Calculated properties

cubic Nb12 S1 Se3 (Fm-3) by PBEsol → theoretical band gap 0.0 eV
monoclinic At4 Mg1 Sn1 (C2/m), sheet, 1 monolayer by HSE06+D3 → theoretical band gap 2.4 eV
orthorhombic NbWMo4 intermetallic (Cmm2), (100) surface, slab thickness = 9.5 Å by HSE06 → theoretical band gap 0.0 eV
Al5P3AsSb (R3m), (11-20) surface, 8.0 Å film by HSE06 → theoretical band gap 1.5 eV
tetragonal TiPt2Al intermetallic (P4/mmm), (110) surface, slab thickness = 8.0 Å by MS-B86bl → theoretical band gap 0.0 eV
rhombohedral Y2Co3Rh intermetallic (R-3m) by LDA (remark: not the ground state) → theoretical band gap 0.0 eV
tetragonal Mn3Fe3Ni4 intermetallic (P4/mmm), (110) surface, slab thickness = 3.5 Å by HSE06 → theoretical band gap 0.0 eV
MgZn2Al2 (I4/mmm), (100) surface, 9.7 Å film by HSE06 → theoretical band gap 0.0 eV
orthorhombic Ag2 O4 P1(001) slab (Fddd), slab thickness = 5.9 Å by HSE06 → theoretical band gap 0.0 eV
tetragonal MnPd4 intermetallic (I4/m), (110) surface, slab thickness = 12.9 Å by HSE06 (remark: not the ground state) → theoretical band gap 0.0 eV
trigonal Ga1 H1 P1 Rb1(11-20) slab (P3m1), slab thickness = 7.9 Å by HSE06 → theoretical band gap 2.4 eV
monoclinic Pb4 S2 Se1 Te1(100) slab (C2/m), slab thickness = 14.0 Å by PBEsol → theoretical band gap 1.1 eV
monoclinic Ba2ThCu2Se5 (barium thorium copper selenide) (C2/m) by HSEsol → theoretical band gap 1.5 eV
monoclinic Zr4Ir3Co intermetallic (Pm) by PBEsol+DMFT → theoretical band gap 0.0 eV
orthorhombic BaRu2O6 (barium ruthenium oxide) (Pbam), (100) surface, slab thickness = 9.0 Å by SCAN+rVV10 → theoretical band gap 0.0 eV
PbFCl-type dysprosium oxychloride by mTASK → theoretical band gap 1.1 eV [measured: optical gap 5.72 eV (tetragonal PbFCl-type, powder, diffuse reflectance spectroscopy)]
Sc2Te3 (Immm) by HSE06 → theoretical band gap 0.7 eV
Sr2FeNbO6 (P21/c), (010) surface, 5.6 Å film by HSE06 (remark: not the ground state) → theoretical band gap 3.1 eV [measured: bulk Sr2FeNbO6 (cubic double perovskite, Fm-3m): band gap 2.06 eV]
rhombohedral ZnMoF6 (zinc molybdenum fluoride) (R-3), (11-20) surface, slab thickness = 7.8 Å by HSE12s (remark: doubtful: the result may owe much to the strain of another method's geometry) → theoretical band gap 0.2 eV
TaIr (P4/mmm), (110) surface, 6.0 Å film by r2SCAN → theoretical band gap 0.0 eV
rhombohedral As3 B5 P1 Sb1 (R3m) by HSE06 → theoretical band gap 1.1 eV
Ti2Pd2In intermetallic, (100) film, slab thickness of about 11 Å, indexed in the ordered cell, Pd atoms nearest the surface replaced with Pt by vdW-DF-cx → theoretical band gap 0.0 eV
Sr2CuGe2O7 (P-421m) by SOGGA (remark: doubtful: the gap is so narrow that the bands may be crossed or inverted) → theoretical band gap 0.0 eV
Cs2SnCl6 (P-3m1), (10-10) surface, 12.5 Å film by HISS → theoretical band gap 4.9 eV [measured: bulk Cs2SnCl6 (vacancy-ordered double perovskite, Fm-3m): band gap 3.9 eV]
monoclinic S3 Se1 W2 (P21/m), sheet, 2-layer slab by HSEsol → theoretical band gap 1.8 eV
Zr2MoB6 (P6/mmm), (10-10) surface, 9.3 Å film by HSE06 → theoretical band gap 0.0 eV
tetragonal Co4Ga intermetallic (I4/m) by PBEsol+DMFT → theoretical band gap 0.0 eV
trigonal Rb2LiRhH6 (rubidium lithium rhodium hydride) (P-3m1), (11-20) surface, slab thickness = 11.8 Å by HISS → theoretical band gap 4.2 eV
hexagonal NbNi2 intermetallic (P63/mmc), (10-10) surface, slab thickness = 12.3 Å by HSE06 → theoretical band gap 0.0 eV
monoclinic YPd intermetallic (P21/m) by HSE06 → theoretical band gap 0.0 eV
rhombohedral Al2 As1 In3 N4(11-20) slab (R3m), slab thickness = 3.5 Å by HSE06 → theoretical band gap 2.5 eV
monoclinic calcium hexafluorotitanate(010) slab (C2/m), slab thickness = 11.6 Å by HSE06 → theoretical band gap 6.1 eV